| Crystal | Space group | System | experiment | Functional | Remark | Result |
|---|---|---|---|---|---|---|
| wurtzite BeS | - | +0.75% isotropic strain within the (11-20) plane | - | HSE06+BSE | doubtful: the reference from which the result counts may be unsound | lowest direct exciton binding energy 0.358 eV |
| Ti4GaGe | No. 187 | - | - | DFT-HSE06 | doubtful: the k-mesh, or the interpolation on it, may be too coarse | DOS near E_F (about ±0.2 eV) 0.571 states/eV per atom |
| AlB5N6 | No. 156 | +2.25% biaxial (0001) strain at constant perpendicular cell length | - | TASK | - | computed minimum direct band gap 6.548 eV |
| chalcopyrite AgGaSe2 | I-42d | +2.4% uniaxial strain along [110] | unstrained AgGaSe2 (I-42d): band gap = 1.83 eV | DD-r²SCANH | - | computed bandgap 1.6 eV |
| TaTiGe2Si2 | No. 5 | - | - | PBEsol+DMFT | - | largest screened d-shell local moment in the paramagnetic phase 0.080 μB; max. d-shell μ_inst 1.628 μB; mass enhancement factor 1.051 |
| Tl2AsF5 | No. 107 | - | - | DFT (LDA) | - | electron effective mass m* 0.56 m₀ |
| zinc-blende GaSb | F-43m | +1% biaxial strain in the (001) plane | unstrained GaSb (F-43m): band gap = 0.67 eV | r²SCAN+D4 | - | computed bandgap 0.3 eV |
| NbAl3 | Pm-3m | - | - | DFT-r2SCAN | - | λ_e-ph 0.653; mean free path l_e of conduction electrons at 300 K 4.892 nm |